DFT results

| Crystal | Space group | Case | Theory | Remark | Calculated bandgap energy [eV] | experimental value |
|---|---|---|---|---|---|---|
| InSnO3 | P-31m | - | LAK | - | 1.56 | - |
| zirconium molybdate | C2/m | uniaxial strain ε = +1.6% along [001] | RS-DDH | - | 4.87 | - |
| MoZrVTe6 | Cm | - | r2SCAN+rVV10 | - | 0.00 | - |
| Y4Pd3Pt | P4/mmm | - | hybrid DFT (HSE06) | - | 0.00 | - |
| HgPb3Se2Te2 | Cmmm | +1.2% biaxial strain in the (010) plane | DFT (r2SCAN) | - | 0.00 | - |
| Hf6Bi2As | P-62m | - | hybrid DFT (HSE06) | - | 0.00 | - |
| Cu2Ag6In | Immm | - | SOGGA11 | - | 0.00 | - |
| Ta3Os | Pm-3n | uniaxial strain ε = -0.75% along [110] | mBEEF | - | 0.00 | - |
| VCoGe2 | P4/nmm | biaxial ε_∥ = -1%, (001) plane | hybrid DFT (HSE06) | - | 0.00 | - |
| CaMgPd2Si2 | P-3m1 | - | hybrid DFT (HSE06) | - | 0.00 | - |
| Zr2BN | Cmcm | - | rev-vdW-DF2 | - | 0.00 | - |
| AlCu5 | P2/m | lattice parameters set to NiCu5 values | HSE12s | - | 0.00 | - |
| Ca5MgTe5S | Cm | biaxial ε_∥ = +0.75%, (100) plane | GW (G0W0@r2SCAN) | - | 3.18 | - |
| Mo3Se3S2Te | Cm | - | GFN1-xTB (tight binding) | doubtful: it relaxed to a cell whose proportions differ from the given one's by over 8% | 0.70 | - |
| PWO | I41/amd | - | GW (G0W0@r2SCAN) | - | 5.76 | PbWO4 (I41/a): optical gap 4.3 eV (exciton peak from polarized reflectivity) |
| Ge5CdSe4Te2 | Pmm2 | - | rMS-RPBEl | - | 0.00 | - |
| Ta8N | P42/mnm | - | DFT (r2SCAN) | - | 0.00 | - |
| lead iron tantalate | Pmm2 | - | hybrid DFT (HSE06) | not the ground state | 2.13 | - |
| CsCrTe2 | R3m | - | MN15 | - | 1.65 | - |
| YPdSb2 | P4/nmm | - | PBEsol+SOC | - | 0.00 | - |
| CaMgGe2P4 | I-4 | on the lattice of CaMgSi2P4 | WC | - | 0.79 | - |
| NaHg | Pmma | at 4 GPa, starting from the Pmma phase | DFT (r2SCAN) | - | 0.00 | - |
| Cd4SeSTe2 | Aem2 | - | DFT (r2SCAN) | - | 1.04 | - |
| NbMo2Pt2Al4 | C222 | at 4 GPa | HSE12s+SOC | - | 0.00 | - |
| RhNiPt2Al4 | Imm2 | [010] axis strained by -2.4%, remaining dimensions unchanged | HSEsol | - | 0.00 | - |
| La2LuSn2 | Immm | on the lattice of La2ScSn2 | DFT (PBEsol) | - | 0.00 | - |
| Mn2Pd3Au3 | Pmmm | - | DFT (r2SCAN) | - | 0.00 | - |
| CsCdAlP2 | C2/m | - | hybrid DFT (HSE06) | - | 1.74 | - |
| Nb5MnAu4 | P4/mmm | - | DFT-LDA | - | 0.00 | - |
| Hf3B2N | P-3m1 | uniaxial strain ε = +1.2% along [0001] | hybrid DFT (HSE06) | - | 0.00 | - |
| C18H8Se4 | P21/c | on the lattice of C18H8S4 | DSH | - | 3.06 | - |
| PbGe2Se2Te | P3m1 | - | SCAN | - | 0.58 | - |